compound, symmetry, case, method, remark, result, measured
spinel cadmium chromium selenide, -, -, HSE06, -, calculated Eg 1.11 eV, band gap = 1.3 eV (300 K)
MgTi2O4, Fd-3m, -, SCAN, -, volume per atom 10.8 Å^3/atom, -
CePtGa3, I-4m2, -, PBEsol, -, magnetic moment 0.09 μ_B/atom, -
orthorhombic KLaO6Ti2, Amm2, -, MACE-MPA-0 (machine-learned potential), without LO-TO splitting, ω_max(Γ) 740 cm⁻¹, -
HfZrS4, -, "sheet, +1.5% biaxial strain in its plane", HSE06, -, calculated Eg 2.12 eV, -
monoclinic AlO6Sc3, Cm, -, PBE, -, effective mass of electrons 1.62 m_0, -
CoSi, Fm-3m, -, PBE, doubtful: it includes the strain energy of another functional's geometry, energy relative to the Pmmn phase 522.8 meV/atom, -
monoclinic HfO4V, P21, -, PBE, -, unit-cell parameter a 5.594 Å; lattice parameter b 4.750 Å; unit-cell parameter c 5.632 Å; ρ_calc 7.108 g/cm3; average distance from each atom to its closest neighbor 1.922 Å; conventional unit cell angle β 113.6 degrees, -